[r2SCAN] FePd (#10): magnetic moment = 1.70 μB per atom; vs expt.: FePd (alloy, Fm-3m): saturation moment per atom = 1.685 μB (magnetic induction)
[r2SCAN] Ru4Ge3 (I-43d): magnetic moment = 0.18 μB per atom
[r2SCAN] LiPrCo26Ni14Al4B12 (#160) (remark: 4f moments left out): magnetic moment = 0.68 μB per atom
[rev-vdW-DF2] CaSnF6 (#14): magnetic moment = 0.00 μB per atom
[HSEsol] Mg3HgTe4 (#215): magnetic moment = 0.00 μB per atom
[r²SCAN+D4] BPO4NH3 (P1): magnetic moment = 0.00 μB per atom
[HSE06] In3Ga5O9N2 (P3m1): magnetic moment = 0.00 μB per atom
[r²SCANh] Zr3GeO7 (#2): magnetic moment = 0.00 μB per atom
[r2SCAN] ZrPtAu (#115): magnetic moment = 0.00 μB per atom
[r2SCAN] Au3Zn (#64): magnetic moment = 0.00 μB per atom
[r²SCAN+D4] LaSb3S6 (#7): magnetic moment = 0.00 μB per atom
[r²SCANh] Zn16Si16PN31 (P1): magnetic moment = 0.00 μB per atom